Simulation summary

hexagonal WMoP2Br2 [P-6m2] by PBE+D3(BJ) → formation energy per atom 0.06 eV atom⁻¹
rhombohedral BeAg4O6 [R-3m] by optB88-vdW → formation energy per atom -0.55 eV atom⁻¹
WVN2 [P4/mmm], on the lattice of ZrVN2 by AM05 (remark: doubtful) → degree of spin polarisation around EF 27.47 %, largest local magnetic moment (spin contribution) 1.084 Bohr magnetons
orthorhombic HfZrO4 [Cmmm] by LAK → computed minimum direct band gap 4.288 eV
rhombohedral Hf2Zr3O10 [R-3m], biaxial ε∥ = -1.5%, (11-20) plane by DFT (PBE) → computed energy band gap 3.28 eV
rhombohedral Hf8O13 [R-3] by MACE-MPA-0 (machine-learned potential) → formation energy per atom -3.24 eV atom⁻¹
4H diamond (C) by WC → mean atomic volume 5.7 Å³/atom; vs experiment: C (Fd-3m): volume 5.67 Å³/atom (diffraction)
trigonal AlB2N2P [P3m1] by r²SCAN+D4 → mean atomic volume 9.1 Å³/atom
orthorhombic BaPbZr2O6 [Pmm2], +1% [010] uniaxial strain by SevenNet-0 (machine-learned potential) → mean atomic volume 15.4 Å³/atom
tetragonal CaLa2Cu2O6 [I4/mmm] by DFT (PBEsol) → mean atomic volume 12.5 Å³/atom
monoclinic La2MnSnO6 [C2/m], -2% [100] uniaxial strain by DFT (PBEsol) → total magnetic moment per atom 0.50 μB/atom
InGaAlP3 [Imm2] by PET-OMat-S (machine-learned potential) → bulk modulus 72 GPa
α-CsSnI3 [Pm-3m], +1% [001] uniaxial strain by r2SCAN meta-GGA → mean atomic volume 49.0 Å³/atom; vs experiment: unstrained CsSnI3 (Pnma): volume 43.59 Å³/atom (300 K, diffraction)
Ge2CO2, sheet, -3% biaxial strain in its plane by PBE+D3 → elastic strain energy 20.79 meV atom⁻¹, mean normal membrane stress (tension positive) -6.067 N/m
orthorhombic Ge4Si [Imma] by SevenNet-l3i5 (machine-learned potential) → mean atomic volume 23.0 Å³/atom
rhombohedral PbHfO3 [R3m], biaxial ε∥ = +1%, (0001) plane by DFT-LDA → mean atomic volume 14.0 Å³/atom; vs experiment: unstrained PbHfO3 (Pbam): volume 13.97 Å³/atom (diffraction)